First-principles data

Task: estimate the RPBE result for cubanite (CuFe<sub>2</sub>S<sub>3</sub>) (Pnma).
Answer: theoretical least direct gap 0.38 eV

Task: estimate the mBJ result for titanium trisulfide (TiS<sub>3</sub>) (P2<sub>1</sub>/m) (on the r2SCAN+rVV10 structure).
Answer: theoretical least direct gap 0.76 eV
In the lab, it shows an optical gap of 1.07 eV (at an unstated temperature, from the photocurrent's spectrum, on interconnected ribbons).